compound	symmetry	case	method	remark	result	measured
Ba2SI2	Ibam	+1.5% uniaxial strain along [010]	HSE06@PBE	-	calculated E_g^dir 3.639 eV	-
GeSiO4	C2	-	MACE-MPA-0 (machine-learned potential)	-	formation enthalpy -2.39 eV atom⁻¹	-
NbMo3N4	P-6m2	(10-10) biaxial strain, ε = -1%	PBEsol	-	DOS within ~0.2 eV of E_F 0.331 states/eV per atom; energy relative to the unstrained structure 5.073 meV/atom; average in-plane stress (σ_xx + σ_yy)/2 (tensile > 0) -8.016 GPa	-
Sr3ZnFe2O6	P4/mmm	-	PET-OMat-S (machine-learned potential)	-	elastic stiffness c44 35.39 GPa; VRH Poisson's ratio 0.256; polycrystalline longitudinal elastic wave velocity v_l 5.632 km/s; S-wave velocity of the polycrystalline material 3.227 km/s; elastic-constant Debye temperature T_D 439.6 K	-
LiAgTe	F-43m	-	PBEsol	-	V/N 22.9 Å³/atom	-
Ca3Pb	Pm-3m	+1.6% [001] uniaxial strain	PBEsol	doubtful	DOS within ~0.2 eV of E_F 0.289 states/eV per atom	-
L12 Fe3Pt	Pm-3m	+1% uniaxial strain along [001]	PBEsol	-	DOS within ~0.2 eV of E_F 1.149 states/eV per atom; spin polarization near the Fermi level -37.38 %; largest local magnetic moment (spin contribution) 2.537 μ_B; energy relative to the unstrained structure 0.345 meV/atom; stress along the uniaxial loading direction (positive for tension) 0.771 GPa	unstrained Fe3Pt (Pm-3m): ordered moment = 2.7 μB (for Fe)
ordered Cs0.5Rb0.5Cl	P-3m1	(0001) biaxial strain, ε = +3%	vdW-DF-cx	-	calculated E_g^dir 5.054 eV	-